Simulation summary

ordered SnS<sub>0.5</sub>Te<sub>0.5</sub> (P4/mmm, No. 123) was studied in GGA-PBE, where its mean atomic volume equals 29 A^3/atom. Co<sub>3</sub>AlB<sub>6</sub>O<sub>15</sub> (R3, No. 146) was studied in PBE+U, where its formation energy per atom equals -2.4 eV/atom. B27 titanium monosilicide (-1.2% (100) biaxial strain) was studied in PET-OMAD-S (machine-learned potential), where its energy relative to the unstrained structure equals 3.544 meV atom⁻¹ and its mean in-plane stress σ<sub>∥</sub> (positive = tensile) equals -3.330 GPa. Within PET-OMAD-S (machine-learned potential), beryllium (Fm-3m, No. 225) is found to have a bulk modulus K of 134 GPa. Experiment gives Be (hcp, P63/mmc) a bulk modulus of 110 GPa (298 K, annealed). GdB<sub>3</sub>C<sub>3</sub> (R3m, No. 160) was studied in GGA-PBEsol, where its formation energy per atom equals -0.1 eV/atom. Al4P3As (P-4m2) (+2.25% biaxial strain in the (001) plane) was studied in GGA-PBE, where its unit-cell edge length a equals 4.023 Å, its lattice parameter c equals 10.86 Å, its density equals 2.606 g/cm³, its average distance from each atom to its closest neighbor equals 2.419 Å, its minimum first-shell distance around As equals 2.472 Å and its distance from As to its farthest first-shell neighbor equals 2.472 Å. ZrTaCu<sub>2</sub> (P4mm, No. 99) was studied in revPBE, where its mean atomic volume equals 17 A^3/atom. ordered MgSe<sub>0.25</sub>Te<sub>0.75</sub> (P3m1, No. 156) (-1.5% (0001) biaxial strain) was studied in LDA, where its static ε<sub>r</sub> equals 8. CrSb2 (Pnnm) was studied in LDA, where its net magnetic moment μ equals 0.7 μB per atom. In the lab, CrSb2 (I4/mcm) shows a saturation moment per atom of 0.4 μB (saturation moment). BaBiO<sub>2</sub>I (Cmcm, No. 63) was studied in PBE+D4, where its lowest zone-center optical phonon frequency (negative if imaginary) equals 56.35 cm-1. LaMnSi<sub>2</sub> (Cmcm, No. 63) (+2% (010) biaxial strain) was studied in r²SCAN, where its net magnetic moment μ equals 0.8 μB per atom. Experiment gives unstrained LaMnSi2 (Cmcm) a saturation moment per atom of 0.45 μB (powder, 4.2 K, magnetisation extrapolated to infinite field). Within GGA-PBE, Ru3Ir (Pmm2) (+4.5% biaxial strain in the (001) plane) is found to have an electronic density of states near the Fermi level (within about 0.2 eV) of 0.987 states/eV per atom, an energy relative to the unstrained structure of 104.2 meV atom⁻¹ and a mean in-plane stress σ<sub>∥</sub> (positive = tensile) of 24.43 GPa. gamma′-Fe4C (Pm-3m) (spins ferromagnetic) was studied in LDA, where its net magnetic moment μ equals 1.6 μB per atom. BaPbTi<sub>2</sub>O<sub>6</sub> (P4/mmm, No. 123) (P = 10 GPa) was studied in GGA-PBEsol, where its volume change equals -4.740 %. Within SevenNet-0 (machine-learned potential), FeCo<sub>9</sub> (P-6m2, No. 187) (uniaxial [1-100] strain of +1.5%) is found to have an energy relative to the unstrained structure of 1.064 meV atom⁻¹ and a uniaxial stress (+ tensile, − compressive) of 2.129 GPa. ordered ZnZr<sub>0.5</sub>Ti<sub>0.5</sub>O<sub>3</sub> (C2/m, No. 12) (-2% (001) biaxial strain) was studied in GGA-PBE, where its distance from O to its farthest first-shell neighbor equals 2.178 Å and its strain perpendicular to the (001) plane equals 1.602 %. Within PBE+U, MgZnO2 (P3m1) (+2% uniaxial strain along [0001], other dimensions held) is found to have a theoretical direct band gap of 2.294 eV. Experiment gives MgZnO2 (alloy, P63mc) a band gap of 4.5 eV (film). iridium was studied in LDA, where its elastic stiffness coefficient c<sub>44</sub> equals 293.7 GPa. When Ir (Fm-3m) is measured, the C44 is 256 GPa (single crystal, 300 K). CuIr (P-6m2) was studied in GGA-PBEsol, where its mean carrier speed at the Fermi energy equals 3.037 10⁵ m/s, its isotropic shear modulus μ (Hill approximation) equals 97.05 GPa, its VRH Young's modulus equals 259.6 GPa, its elastic stiffness coefficient c<sub>11</sub> equals 474.9 GPa, its elastic stiffness coefficient c<sub>12</sub> equals 223.1 GPa and its elastic stiffness coefficient c<sub>13</sub> equals 157.7 GPa. ordered Si<sub>0.5</sub>Ge<sub>0.5</sub> (Pmm2, No. 25) was studied in r²SCAN, where its bulk modulus K equals 84 GPa. ordered Zr<sub>0.8</sub>Ti<sub>0.2</sub>N (R-3m, No. 166) (+1% (0001) biaxial strain, out-of-plane dimension fixed) was studied in GGA-PBEsol, where its electronic density of states near the Fermi level (within about 0.2 eV) equals 0.355 states/eV per atom, its energy relative to the unstrained structure equals 4.128 meV atom⁻¹ and its mean in-plane stress σ<sub>∥</sub> (positive = tensile) equals 5.992 GPa. ordered Sc<sub>0.25</sub>In<sub>0.25</sub>Al<sub>0.25</sub>Ga<sub>0.25</sub>N (Imma, No. 74) (-1.6% (010) biaxial strain) was studied in LDA, where its theoretical direct band gap equals 1.972 eV. Within GGA-PBE, Ni<sub>3</sub>Cu<sub>3</sub>Sn<sub>2</sub> (Pmm2, No. 25) (+1% (001) biaxial strain, out-of-plane dimension fixed) is found to have an average distance from each atom to its closest neighbor of 2.627 Å, a minimum first-shell distance around Cu of 2.563 Å and a distance from Cu to its farthest first-shell neighbor of 2.894 Å. Within LDA, BAl3N4 (P-43m) is found to have a density of 3.420 g/cm³, an average distance from each atom to its closest neighbor of 1.721 Å, a unit-cell edge length a of 4.155 Å and an avg. NN distance at the B site (4 neighbors) of 1.637 Å. Cs<sub>2</sub>AgBiIBr<sub>5</sub> (I4mm, No. 107) (P = 4 GPa) was studied in HSE06@PBE, where its theoretical band gap equals 1.6 eV. Within LDA, CuBiSbCl (P3m1, No. 156) (remark: without LO-TO splitting) is found to have an ω<sub>max</sub>(Γ) of 212 cm-1. ordered Sr<sub>0.5</sub>Ca<sub>0.5</sub>Hf<sub>0.5</sub>Zr<sub>0.5</sub>O<sub>3</sub> (F-43m, No. 216) (P = 3 GPa) was studied in r²SCAN, where its unit-cell edge length a equals 8.175 Å, its density equals 5.998 g/cm³, its average distance from each atom to its closest neighbor equals 2.207 Å, its minimum first-shell distance around Hf equals 2.033 Å, its distance from Hf to its farthest first-shell neighbor equals 2.033 Å and its volume change equals -1.647 %. W<sub>4</sub>Ta (R-3m, No. 166) was studied in GGA-PBEsol, where its mean atomic volume equals 16 A^3/atom. MoVSe<sub>4</sub> (Pc, No. 7) was studied in LDA, where its theoretical band gap equals 0.0 eV. A 2D sheet of niobium(IV) sulfide was studied in GGA-PBE, where its electronic density of states near the Fermi level (within about 0.2 eV) equals 0.889 states/eV per atom. Within r²SCAN, CoNi<sub>7</sub>Ge<sub>4</sub>Si<sub>4</sub> (Pm, No. 6) (-2% (010) biaxial strain) is found to have a mean atomic volume of 12 A^3/atom. ordered Mg<sub>0.875</sub>Zn<sub>0.125</sub>O (P2/m, No. 10) (+1.5% (010) biaxial strain) was studied in GGA-PBE, where its static ε<sub>r</sub> equals 13.